r²SCAN gives CuKPdSe<sub>5</sub> (P2<sub>1</sub>/m) a bulk modulus of 27 GPa.
r²SCAN+rVV10 gives BaK<sub>2</sub>O<sub>7</sub>Ta<sub>2</sub> (I4/mmm) a bulk modulus of 117 GPa.
r²SCAN+U gives O3-NaCrO2 (R-3m) a bulk modulus of 137 GPa.
r²SCAN+rVV10 predicts that ordered In<sub>0.5</sub>Ga<sub>0.5</sub>As<sub>0.5</sub>P<sub>0.5</sub> (R3m) has a bulk modulus of 70 GPa.
r²SCAN gives GaGeInY<sub>2</sub> (Pmc2<sub>1</sub>) a bulk modulus of 78 GPa.
r²SCAN gives As<sub>2</sub>Ru<sub>2</sub>Sr (I4/mmm) a bulk modulus of 84 GPa.
r²SCAN+rVV10 gives InN<sub>2</sub>Y<sub>3</sub> (P6<sub>3</sub>/mmc) a bulk modulus of 110 GPa.
r²SCAN+rVV10 predicts that As<sub>2</sub>GeSe<sub>4</sub> (R-3m) has a bulk modulus of 44 GPa.
r²SCAN gives BiCa<sub>6</sub>O<sub>8</sub> (Fm-3m) a bulk modulus of 100 GPa.
GGA-PBEsol gives Na2NiH4 (I4/mmm) a bulk modulus of 39 GPa.
r²SCAN+U predicts that Y24Cu7RuO48 (P1) has a bulk modulus of 150 GPa.
r²SCAN+D4 predicts that HfSe<sub>4</sub>Te (Cmc2<sub>1</sub>) has a bulk modulus of 26 GPa.
r²SCAN predicts that Pd<sub>2</sub>Sb<sub>3</sub>Sr<sub>3</sub> (Cmcm) has a bulk modulus of 57 GPa.
r²SCAN+D4 gives rhombohedral Bi<sub>2</sub>Te<sub>3</sub> a bulk modulus of 27 GPa. In the lab, it shows a bulk modulus of 28.1 GPa (powder, equation-of-state fit below 3.2 GPa).
r²SCAN+rVV10 predicts that Nb<sub>5</sub>S<sub>2</sub>Se<sub>2</sub> (C2/m) has a bulk modulus of 136 GPa.
r²SCAN+rVV10 predicts that AgGaHg<sub>2</sub>Se<sub>4</sub> (I-4) has a bulk modulus of 53 GPa.
r²SCAN gives SrMg6Sn2 (P4/mmm) a bulk modulus of 41 GPa.
r²SCAN+U predicts that ilmenite-type NiO<sub>3</sub>Ti has a bulk modulus of 201 GPa.
r²SCAN gives NbZr (P4/nmm) a bulk modulus of 117 GPa.
r²SCAN predicts that AgC<sub>16</sub>Si<sub>15</sub> (I-43m) has a bulk modulus of 216 GPa.
r²SCAN gives Zr2BeSi (P21/m) a bulk modulus of 134 GPa.
r²SCAN predicts that Ag<sub>4</sub>CaMgS<sub>4</sub> (P-3m1) has a bulk modulus of 70 GPa.
r²SCAN+rVV10 predicts that Bi<sub>5</sub>Pt<sub>2</sub> (C2/c) has a bulk modulus of 76 GPa.
r²SCAN predicts that Ca<sub>6</sub>NPt<sub>2</sub> (C2/m) has a bulk modulus of 42 GPa.
r²SCAN gives α-IrNa<sub>2</sub>O<sub>3</sub> a bulk modulus of 108 GPa. Measurements on it find a bulk modulus of 89.9 GPa (single crystal, high-pressure single-crystal X-ray diffraction).
r²SCAN predicts that ordered K<sub>0.625</sub>Na<sub>0.375</sub>Ta<sub>0.375</sub>Nb<sub>0.625</sub>O<sub>3</sub> (P1) has a bulk modulus of 152 GPa.
r²SCAN predicts that MnO<sub>4</sub>Rb<sub>2</sub> (Pnma) has a bulk modulus of 29 GPa.
r²SCAN+rVV10 gives Ba5Sr4Ca4 (I4/m) a bulk modulus of 12 GPa.
r²SCAN predicts that ordered CdSe<sub>0.875</sub>S<sub>0.125</sub> (F-43m) has a bulk modulus of 52 GPa.
r²SCAN predicts that Y4Te2Se (R-3m) has a bulk modulus of 60 GPa.
r²SCAN predicts that CdN<sub>16</sub>Nb<sub>15</sub> (Fmm2) has a bulk modulus of 318 GPa.
r²SCAN predicts that AgIn2 (Fm-3m) has a bulk modulus of 55 GPa.